DFT results

An ultrathin sheet of SnHfSeS3 was studied in DFT (PBE), where its work function Φ equals 6.39 eV.
epsilon-FeSi in P213 (-0.8% biaxial strain in the (001) plane) was studied in DFT (PBEsol), where its energy relative to the unstrained structure equals 2.128 meV/atom and its average of the two in-plane principal stresses (tension taken as positive) equals -3.904 GPa.
Within DFT (PBEsol), ordered Ga0.5Al0.5As0.5Sb0.5 in R3m (-1.5% equibiaxial strain in (0001)) (remark: doubtful: the gap is so narrow that the bands may be inverted) is found to have a conduction-band effective mass of 0.20 mₑ.
alpha-molybdenum monoboride (+3% strain applied along the [100] axis) was studied in PET-MAD-S 1.6 (machine-learned potential), where its volume equals 10.4 Å3/atom. Measurements on unstrained MoB (I41/amd) find a volume of 10.23 Å³/atom (diffraction).